Simulation summary

orthorhombic BaInCoO₄ (P2₁2₁2₁, #19) | PBE+U | largest spin moment on one atom: 2.980 μB
monoclinic TiFe₅Co₆ (P2/m, #10), +2.25% [001]/[010] shear strain | LDA | largest spin moment on one atom: 2.579 μB | energy relative to the unstrained cell: 2.130 meV/atom | shear stress: 2.861 GPa
cubic Y₁₂Co₆In (Im3̄, #204) | PBE | largest spin moment on one atom: 0.000 μB
LaNi6Sn6 (P6/mmm) | PBE | largest spin moment on one atom: 0.000 μB
rhombohedral Ba₂NiTeO₆ (R3̄m, #166) | r²SCAN | largest spin moment on one atom: 1.660 μB
La3FeAl2O9 (P-3m1), +1.8% shear strain between [1-100] and [11-20] | PBE | largest spin moment on one atom: 3.955 μB | energy relative to the unstrained cell: 1.288 meV/atom | shear stress: 1.997 GPa
orthorhombic VTiO₄ (Cmmm, #65) | HSE06 | largest spin moment on one atom: 0.793 μB
spinel cadmium chromium sulfide (Fd3̄m, #227), in the ferromagnetic phase | PBEsol+U | largest spin moment on one atom: 3.161 μB; vs expt.: CdCr2S4 (normal cubic spinel, Fd-3m): ordered moment 3 μB (single crystal, for Cr, 2 K, SQUID magnetometry)
rhombohedral AlBiFe₂O₆ (R3, #146), constrained to the ScBiFe₂O₆ lattice | PBE | largest spin moment on one atom: 3.576 μB
orthorhombic LiCr₃O₈ (Pnnm, #58), uniaxial strain ∥ [001]: +2% | r2SCAN+rVV10 (remark: not the ground state) | largest spin moment on one atom: 2.304 μB
tetragonal lithium iron phosphate (I4̄, #82), magnetic moments reversed on every other (101) plane | PBEsol | largest spin moment on one atom: 3.462 μB | energy relative to the ferromagnetic start: -6.45 meV per Fe atom; vs expt.: LiFePO4 (olivine, Pnma): ordered moment 3.93 μB (single crystal, for Fe, 10 K, single-crystal neutron diffraction)
BaPbRu2O6 (P4/nbm) | HSE06 | largest spin moment on one atom: 1.361 μB
monoclinic H₄CoO₂Cl₂ (C2/m, #12) | PBE+U | largest spin moment on one atom: 2.626 μB; vs expt.: ordered moment 3.3 μB (for Co, roughly, in a ferrimagnetic phase that a magnetic field induces, by neutron diffraction, on a single crystal)
hexagonal Sr₃WV₂O₉ (P6₃/mmc, #194) | PBE+U | largest spin moment on one atom: 1.820 μB
low-temperature 4H-strontium manganite | PBE+U | largest spin moment on one atom: 2.990 μB; vs expt.: ordered moment 2.27 μB (4-layer polytype, for Mn, neutron powder diffraction)
ilmenite-type MnSnO3 (R-3) | r²SCAN | largest spin moment on one atom: 4.421 μB